Calculated properties

We ran HISS+SOC on the (100) surface of Y2IrSi2 in P4/mbm (12.9 Å film) and found that its density of states within about 0.2 eV of the Fermi level is 0.420 states/eV per atom.

When a thin film exposing the (100) face of MnGe4Se5 (thickness ≈ 9 Å, Pb substituted for the outermost Ge) is calculated with DFT-r2SCAN, the calculated band gap is 0.51 eV.

We ran DFT-PBEsol on Y2Nb2C3 in C2/m, monoclinic and found that its calculated band gap is 0.00 eV.

Experimentally, Ti5Si4 (P41212) has a formation enthalpy of -707 kJ/mol (direct reaction calorimetry). We ran MACE-MPA-0 (machine-learned potential) on Ti5Si4 in P4_12_12, tetragonal and found that its energy of formation is -0.80 eV/atom.

When ordered CdS0.25Te0.75 in Pmn2_1, orthorhombic is calculated with DFT-PBEsol, the calculated widest gap near the Fermi level is 0.697 eV and the calculated gap between filled and empty levels is 0.697 eV.

When a neutral Pd monovacancy (8-fold site) in ordered Hf1.5Ti0.5Pd in P4mm, tetragonal (calculated in a cell of 24 atoms) is calculated with DFT-PBEsol, the density of states within about 0.4 eV of the Fermi level is 0.758 states/eV per atom.

When ordered Mg1.75Cd0.25Rh in C2, monoclinic (middle dopant–dopant configuration) is calculated with DFT-r2SCAN, the density of states within about 0.4 eV of the Fermi level is 0.379 states/eV per atom and the interaction energy of the pair (negative for attraction) is 0.007 eV.

When Hf5RhSb2 in I4/mcm, tetragonal is calculated with GAM (remark: doubtful: it includes the strain energy of another functional's geometry), the energy of formation is -0.44 eV/atom.

When Y4ScGa3C4O4 in Pm, monoclinic is calculated with DFT-r2SCAN, the calculated band gap is 0.86 eV.

When YAu8Al4 in P-1 is calculated with HSE03, the density of states within about 0.4 eV of the Fermi level is 0.299 states/eV per atom.

We ran HSE06+D3(BJ) on Bi substituting for Se (site 1 of 3) in Pt5S5Se3Te2 in P3m1 (1 in 9) and found that its substitution energy is 0.65 eV.

When Fe3Co2 in P4/mmm is calculated with DFT-r2SCAN, the density of states within about 0.2 eV of the Fermi level is 0.338 states/eV per atom, the spin polarisation near the Fermi level is -21.64 % and the largest spin moment on one atom is 3.078 μB.

We ran HSE06+D3(BJ) on a 2D slab of ordered GaTe0.5S0.5 in P6_3mc, hexagonal (4-layer) (remark: doubtful) and found that its electron affinity is 3.55 eV.

When the (001) surface of HfNi2Te3 in C2/m, monoclinic (t_film = 7.1 Å) is calculated with DFT-r2SCAN, the mean distance to the nearest neighbour is 2.464 Å, the distance between the film's outermost nuclei is 5.227 Å and the shortest distance between two atoms is 2.431 Å.

When CdHg2Se3 in Cmc2_1, orthorhombic is calculated with r²SCAN0, the volume is 28.7 Å³/atom.

We ran DFT-r2SCAN on As replacing Ir in A15 V3Ir (substituted fraction x = 1/8) and found that its lattice constant a is 4.750 Å, its mean distance from the doped site to its 12 nearest neighbours is 2.641 Å and its change in volume per atom is -0.352 %.

We ran DFT-r2SCAN on Ca4La2As3O2 in I4/mmm, tetragonal and found that its lattice constant a is 4.560 Å and its lattice constant c is 24.45 Å.

We ran r²SCAN+D3(BJ)-ATM on Te replacing Se in Ti3Se in P1, triclinic (substituted fraction x = 1/8) and found that its substitution energy is 1.34 eV.

As measured, MoTe2 (2H, P63/mmc) has a band gap of 1.0 eV. We ran TPSS on MoTe2 in P-6m2 and found that its calculated widest gap near the Fermi level is 0.836 eV and its calculated gap between filled and empty levels is 0.836 eV.

When the (100) surface of Pt4Si in P4/nmm (3.9 Å film) is calculated with DFT-r2SCAN (remark: doubtful), the density of states within about 0.2 eV of the Fermi level is 0.677 states/eV per atom.

When the (11-20) surface of CoAl5 in P-3m1, trigonal (t_film = 8.4 Å) is calculated with optB88-vdW, the work function is 3.88 eV.

We ran PBEsol+DMFT on the (110) surface of TaFeRhZn in F-43m, cubic (t_film = 8.5 Å) and found that its calculated band gap is 0.00 eV.

When the (11-20) surface of Co2NiCu in R3m (3.7 Å film) is calculated with DFT-r2SCAN (remark: doubtful: it includes the strain energy of another functional's geometry), the surface energy is 2.36 J/m2.

We ran DFT-HSE06 on ordered Cd0.5Hg0.5Se0.5Te0.5 in P2, monoclinic and found that its calculated widest gap near the Fermi level is 0.739 eV and its calculated gap between filled and empty levels is 0.739 eV.

When ordered In0.5Al0.5P0.625Sb0.375 in Pm, monoclinic is calculated with DFT-r2SCAN, the lattice constant a is 8.407 Å, the lattice constant b is 4.187 Å and the lattice constant c is 12.50 Å.

When a neutral P-on-As antisite defect in Y4AsP2 in P2_1/m, monoclinic (28-atom supercell, referenced to the pure elements) is calculated with DFT-r2SCAN, the defect formation energy is 0.09 eV.

When Ti6RuSi11 in P1, triclinic (far configuration) is calculated with DFT-PBEsol, the density of states within about 0.4 eV of the Fermi level is 0.491 states/eV per atom and the interaction energy of the pair (negative for attraction) is -0.241 eV.

When the (001) surface of FeCo2 in C2/m, monoclinic (t_film = 15.8 Å) is calculated with SOGGA, the density of states within about 0.2 eV of the Fermi level is 0.988 states/eV per atom, the spin polarisation near the Fermi level is -67.16 % and the largest spin moment on one atom is 2.617 μB.

When the (11-20) surface of layered hexagonal MgMoN2 (t_film = 5.8 Å) is calculated with r²SCAN+D3(BJ), the work function is 3.35 eV.

When Ni replacing Ge (site 1 of 2) in Pd2Ge in P31m, trigonal (substituted fraction x = 1/9) is calculated with PBEsol+SOC, the density of states within about 0.4 eV of the Fermi level is 0.509 states/eV per atom, the net spin moment of the cell is 1.199 μB, the largest spin moment on one atom is 0.686 μB and the largest orbital moment on one atom, in size is 0.136 μB.

When Ta2VCo3 in P6_3/mmc, hexagonal is calculated with SevenNet-0 (machine-learned potential), the volume is 13.3 Å³/atom.

When the (110) surface of RhPt in I41/amd (6.8 Å film) is calculated with DFT-PBEsol, the work function is 4.88 eV.